DFT results

intermetallic TaW2Pt2 (P4/mmm) by DFT (r2SCAN) => formation energy per atom -0.30 eV/atom
magnesium cadmium oxide MgCdO2 (Pna21) by DFT (r2SCAN) => formation energy per atom -2.02 eV/atom
BaSrLaAlO5 (Ima2) by hybrid DFT (HSE06) => cell volume per atom 15.0 Å³ per atom
Sr16AcBi7Sc7PaO48 (P-1) by Slack's formula on r2SCAN's elastic constants => lattice thermal conductivity at 300 K from the Slack model 2.6 W m-1 K-1
Hf3ZnC2Bi (R3m) by DFT (r2SCAN) => ρ 11.56 g cm⁻³, cohesive energy per atom 6.09 eV/atom, N(EF) 0.361 per eV per atom
PdIn2 (Im-3m), neutral Pd vacancy by DFT (r2SCAN) => ΔM_tot per vacancy 0.00 Bohr magnetons
actinium iodide AcI3 (P63/m) by r2SCAN+rVV10 => modulus of rigidity 13 GPa, Young's modulus 32 GPa
thallium magnesium zinc telluride TlMg3Zn8Te12 (P1) by HSEsol => calculated Eg 0.79 eV
CuGaSnSeS3 (Pc), P incorporated on the S sublattice by the study of a defect (r2SCAN, against HSE06's band edges) => dopant defect formation energy with EF at the centre of the gap 1.31 eV
cesium tantalum selenide CsTa3Se6 (P-62m) by DFT (r2SCAN) => bulk modulus B0 34 GPa
intermetallic PdSn4 (P3121) by DFT (r2SCAN) => formation energy per atom -0.13 eV/atom; vs observed: PdSn4 (Ccce): formation enthalpy = -135 kJ/mol, or -0.2798 eV/atom
TiAl2Ge (P42/mmc), (113) surface by DFT (r2SCAN) => surface energy σ 1.23 J/m^2
Li2BeZnGa2As4 (P-4m2), (101)-oriented surface by r2SCAN+rVV10 (remark: may be polar) => surface energy σ 0.92 J/m^2
cesium cerium oxide CsCe24O48 (C2/m) by r2SCAN, for its lowest face => surface energy 0.15 J/m^2, workfunction ϕ 1.89 eV
Sc3Zr6Ga2Ge6Te (Pmmn) by DFT (r2SCAN) => ρ 6.48 g cm⁻³, decomposition energy ΔEd (compound minus competing phases) 30 meV atom⁻¹, cohesive energy per atom 5.21 eV/atom, N(EF) 0.40 per eV per atom
magnesium cadmium telluride MgCd4Te5 (I-4m2) by r2SCAN+rVV10 => Eb (hydrogenic donor) 17.9 meV, aB* of a hydrogen-like donor 41.6 Å, ε_static (point-charge screening) 9.7
NaZn5V5O17(SO4) (P1) by r2SCANh => calculated Eg^dir 3.75 eV, decomposition energy ΔEd (compound minus competing phases) 32 meV atom⁻¹
manganese iron cobalt silicide Mn2FeCo3Si2 (R3m) by DFT (r2SCAN) => formation energy per atom -0.36 eV/atom
wurtzite AlSb by r2SCAN+rVV10 => magnetization M 0.00 μ_B/atom
cesium scandium protactinium sulfide CsSc2PaS4 (R-3m) by DFT (PBEsol) => bulk modulus B0 78 GPa
In4SeS3 (Pmn21) by an optimally tuned hybrid (PBE-based, with a spin-orbit correction) => calculated optimally tuned hybrid-functional separation between the lowest direct gap and the fundamental gap 0.19 eV
Li2PrBO4 (I-42m) by DFT (r2SCAN) => modulus of rigidity 76 GPa, Young's modulus 197 GPa
La7Ni8ScO16(O2)8 (P1) by r2SCAN+U => cell volume per atom 12.6 Å³ per atom
Cd4BeTe5 (I-4) by r2SCAN+rVV10 => cell volume per atom 31.7 Å³ per atom
Mg2InPSe2 (Imm2) by r2SCAN+rVV10 => magnetization M 0.00 μ_B/atom
KSr2VO5 (I4/mcm) by hybrid DFT (HSE06) => calculated Eg^dir 3.06 eV
intermetallic NiOsIr (Imm2), (110)-oriented surface by the study of adsorption in HSE06+D4 (starting from r2SCAN's structures) => HSE06-D4 Ead of N -0.85 eV, HSE06-D4 Ead of O 0.10 eV, nitrogen adsorption energy minus oxygen adsorption energy using HSE06 with the D4 dispersion correction -0.95 eV
MgZn3TeS3 (P3m1) by hybrid DFT (HSE06) => calculated Eg^dir 1.33 eV, calculated electronic band gap Eg with SOC included 1.01 eV
gallium aluminum oxide GaAlO3 (C2/m) by DFT (r2SCAN) => ρ 4.86 g cm⁻³, decomposition energy ΔEd (compound minus competing phases) 13 meV atom⁻¹, cohesive energy per atom 5.68 eV/atom
scheelite-type ScVO4 (I41/a) by hybrid DFT (HSE06) => calculated Eg^dir 3.97 eV; vs observed: ScVO4 (I41/amd): optical gap = 3.49 eV (77 K, lowest band of the luminescence excitation spectrum)
Ca9(HTe)(OH)17 (Cm) by r2SCAN+rVV10 => formation energy per atom -1.94 eV/atom
Nb4W2AgBi (Cmcm), (010) surface by DFT (r2SCAN) => r²SCAN adsorption energy E_ads of molecularly adsorbed H2O -0.28 eV